r2SCAN gives MnFeCoGe in No. 216 a total magnetic moment per atom of 1.01 μB/atom. In the lab, MnFeCoGe (F-43m) shows a saturation moment per atom of 1.052 μB (5 K, SQUID magnetometry).
r2SCAN+rVV10 gives InAs2Te in No. 123 a V/N of 24.4 Å^3/atom.
a hydrogen-like model (on r2SCAN+rVV10's band mass) gives oxygen-site fluorine (FO) in ZnAlON in No. 26 (remark: a hydrogen-like estimate) a deepest defect transition level measured from the nearer of the VBM and CBM (HSE06) of 0.05 eV and a HSE06 donor transition level of the dopant below the conduction-band minimum of 0.05 eV.
r2SCAN predicts that LiSr3RuO6 in No. 167 has a V/N of 13.5 Å^3/atom.